First-principles data

| compound | symmetry | system | experiment | method | remark | bulk modulus [GPa] |
|---|---|---|---|---|---|---|
| TiTaNbSi6 | P2, monoclinic | - | - | SevenNet-l3i5 (machine-learned potential) | - | 170 |
| NiCuZn2 | Pmmm | - | - | PBE | - | 129 |
| ordered Cs0.5K0.5SnBr3 | P4/mmm, tetragonal | - | - | SevenNet-l3i5 (machine-learned potential) | - | 19 |
| InAs | Pa-3, cubic | - | InAs (F-43m): bulk modulus = 57.9 GPa (from measured elastic constants) | PBEsol+D3(BJ) | - | 61 |
| Pb4CdSe3Te2 | Cm | - | - | PET-OMAD-S (machine-learned potential) | - | 49 |
| NbMo2Si6 | C222 | - | - | MACE-MPA-0 (machine-learned potential) | - | 248 |
| AuCu3-type YIn3 | - | - | - | PBEsol | - | 64 |
| cubic BaSnO3 | - | input space group Pmmm, No. 47 | bulk modulus = 145.8 GPa (polycrystal, 95% dense, ultrasonic pulse-echo) | rigid-ion Morse (force field) | - | 154 |
| NbWSi4 | Amm2 | - | - | PET-OMat-S (machine-learned potential) | - | 172 |
| ordered TiSi0.5Ge0.5 | C2/m, monoclinic | - | - | PET-OMAD-S (machine-learned potential) | - | 127 |
| V2MnCoBi2 | R3m, rhombohedral | - | - | r²SCAN | - | 146 |
| MgZn5O6 | R3 | - | - | SevenNet-0 (machine-learned potential) | - | 131 |
| Co | Fm-3m | - | bulk modulus = 182 GPa (300 K) | LDA | - | 272 |
| ScAlP2 | P3m1, trigonal | - | - | PET-OMat-S (machine-learned potential) | - | 67 |
| ordered Sc0.75Ga0.25N | Cmmm, orthorhombic | - | - | PBEsol | - | 211 |
| cubic Laves phase SrPd2 | - | - | - | r²SCAN | - | 91 |
| In3P2Sb | C2221, orthorhombic | - | - | PET-MAD-S 1.6 (machine-learned potential) | - | 56 |
| GaP | P63mc, hexagonal | with the lattice vectors of GaAs | unstrained GaP (F-43m): bulk modulus = 88.7 GPa | PET-MAD-S 1.6+D3(BJ) (machine-learned potential) | - | 49 |
| BaSnS2 | R-3m, rhombohedral | with the lattice vectors of PbSnS2 | - | PET-OMat-S (machine-learned potential) | - | 81 |
| ordered Cd0.5Hg0.5Se0.5Te0.5 | P3m1, trigonal | - | - | PBE | - | 38 |
| LiMgBi | P4/nmm | - | - | PET-OMat-S (machine-learned potential) | - | 36 |
| PtAuIn4 | R-3m, rhombohedral | - | - | SevenNet-l3i5 (machine-learned potential) | - | 70 |
| WGeSi | I4mm, tetragonal | - | - | PBEsol | - | 211 |
| ordered Ta0.5Nb0.5P | Imm2, orthorhombic | - | - | PET-OMat-S (machine-learned potential) | - | 197 |
| MgSnO3 | Pm-3m | - | - | PBE | - | 154 |
| IrPtNi2Si4 | Pm, monoclinic | - | - | MACE-MPA-0 (machine-learned potential) | - | 179 |
| In4SbAlAs5P | Cm, monoclinic | - | - | PET-OMat-S (machine-learned potential) | - | 45 |
| ordered Cd0.5Hg0.25Zn0.25Te | P3m1, trigonal | ordered, space group P3m1, 30% unlike pairs | - | Stillinger-Weber (force field) | - | 46 |
| Li2AuPtCd4 | R3m, rhombohedral | - | - | PET-OMAD-S (machine-learned potential) | - | 68 |
| ordered Cd0.5Hg0.5S0.75Te0.25 | P3m1, trigonal | - | - | MACE-MPA-0 (machine-learned potential) | - | 41 |
| YHF2 | P4/mmm, tetragonal | - | - | SevenNet-l3i5 (machine-learned potential) | - | 74 |
| L12 MnZn3 | Pm-3m | - | - | PBE | not the ground state | 86 |